| Formula | Symmetry | Case | Method | Remark | Result | expt. |
|---|---|---|---|---|---|---|
| ZrNi6Al | P4/mmm, #123 | (110) biaxial strain, ε = -3% | r²SCAN | - | calculated band gap 0.0 eV | - |
| AlAsSiSe | P3m1, #156 | - | rVV10 | - | volume 25 Å³ per atom | - |
| ZnCd2HgS3Se | Pm, #6 | - | HSE12s | - | shear modulus (Hill average) 20.77 GPa; Young's modulus (Hill average) 55.91 GPa; highest zone-centre vibration of the computed cell 296.7 cm⁻¹; Poisson's ratio (Hill average) 0.346; longitudinal speed of sound in a polycrystal 3.985 km/s; transverse speed of sound in a polycrystal 1.934 km/s | - |
| ZrTiW4Mo6 | C2/m, #12 | using the ZrTiV4Mo6 cell parameters | optB88-vdW | - | density of states within about 0.4 eV of the Fermi level 0.601 states/eV per atom | - |
| Zn3S2Te | P6_3mc, #186 | - | TASK | - | hole mass (harmonic mean over directions) 0.356 m_e | - |
| Cs2PtF4Cl2 | I4/mmm, #139 | - | MN12-SX | - | calculated band gap 3.8 eV | - |
| Zn4S3Se | Pmm2 | - | r²SCAN | - | formation energy -1.0 eV per atom | - |
| Y2Fe4SiGe3 | Amm2, #38 | - | GAM | doubtful: it relaxed to a cell whose proportions differ from the given one's by over 8% | density of states within about 0.4 eV of the Fermi level 0.555 states/eV per atom; spin polarisation near the Fermi level -32.39 %; largest spin moment on one atom 2.697 μB; energy of mixing from YFe2Ge2 and YFe2Si2 in the I4/mmm structure -22.56 meV/atom | - |
| SrCaRu2Ge2 | P4mm, #99 | - | PET-OMAD-S (machine-learned potential) | - | elastic constant C44 26.89 GPa; Poisson's ratio (Hill average) 0.223; longitudinal speed of sound in a polycrystal 4.061 km/s; transverse speed of sound in a polycrystal 2.425 km/s; elastic Debye temperature 288.3 K | - |
| chalcopyrite zinc silicon arsenide | - | - | PET-MAD-S 1.6 (machine-learned potential) | - | formation energy -0.3 eV per atom | formation enthalpy = -92.9 kJ/mol |
| MoPt2-type VNi2 | - | - | r²SCAN+rVV10 | - | volume 11 Å³ per atom | volume = 11.57 Å³/atom (diffraction) |
| Cd3ZnSe2Te2 | R3m, #160 | - | HSE | - | electron effective mass 0.11 electron masses | - |
| In7NP6 | I-4m2, #119 | - | r²SCAN+rVV10 | - | volume 24 Å³ per atom | - |
| Mg2Pb5S4Se3 | R3m | - | HISS | - | electron effective mass 0.29 electron masses | - |
| AgTl3As2Se2 | P-4m2, #115 | using the AgIn3As2Se2 cell parameters | GGA-PBEsol | - | calculated band gap 0.0 eV | - |
| InB5P3Sb3 | P3m1, #156 | - | DFT-LDA | - | volume 16 Å³ per atom | - |